DFT results

In the lab, BP (F-43m) shows a = 4.538 Å (zincblende, 298 K). rVV10 predicts that zinc-blende boron phosphide has an a of 4.566 angstrom.
In experiments on LaPd3 (Pm-3m), a = 4.234 Å (diffraction). r2SCAN predicts that L12 LaPd3 (No. 221) has an a of 4.213 angstrom.
As measured, Na3Sb (P63/mmc) has a = 5.37, c = 9.52 Å (DO18). vdW-DF2 gives hexagonal sodium antimonide an a of 5.409 angstrom and a c of 9.611 angstrom.
Measurements on Cr3Ga (Pm-3n) find a = 4.645 Å (Cr3Si type). revPBE predicts that A15 Cr3Ga (Pm-3n) has an a of 4.617 angstrom.
Experimentally, Pd2In3 (P-3m1) has a = 4.52, c = 5.49 Å (D5_13). HSE06+D3 predicts that Pd2In3 (No. 164) has an a of 4.484 angstrom and a c of 5.466 angstrom.
Measurements on ZrS2 (P-3m1) find a = 3.665, c = 5.835 Å. PBE gives 1T-zirconium disulfide an a of 3.685 angstrom and a c of 6.758 angstrom.
Measurements on U3Si (I4/mcm) find a = 6.03, c = 8.696 Å (δ, phase stable below 765 C). AM05 gives U3Si (I4/mcm) an a of 5.883 angstrom and a c of 8.406 angstrom.
Experimentally, Sr (Fm-3m) has a = 6.085 Å (α, fcc, 298 K). PBE+D3 predicts that strontium (No. 225) has an a of 5.929 angstrom.
Experimentally, Ba4Ga4SnSe12 (P-421c) has a = 13.607, c = 6.51 Å (tetragonal). optB88-vdW predicts that Ba4Ga4SnSe12 (No. 114) has an a of 13.796 angstrom and a c of 6.511 angstrom.
Experimentally, RbMnF3 (Pm-3m) has a = 4.24 Å. revPBE predicts that perovskite rubidium manganese fluoride has an a of 4.370 angstrom.
As measured, GdAl2 (Fd-3m) has a = 7.9 Å (Cu2Mg type). r2SCANh predicts that GdAl2 (Fd-3m) has an a of 7.889 angstrom.
As measured, V2O5 (Pmmn) has a = 3.571, b = 11.544, c = 4.383 Å (diffraction, on the paper's own axes). PBE gives alpha-vanadium(V) oxide an a of 3.567 angstrom, a lattice parameter b of 11.511 angstrom and a c of 4.914 angstrom.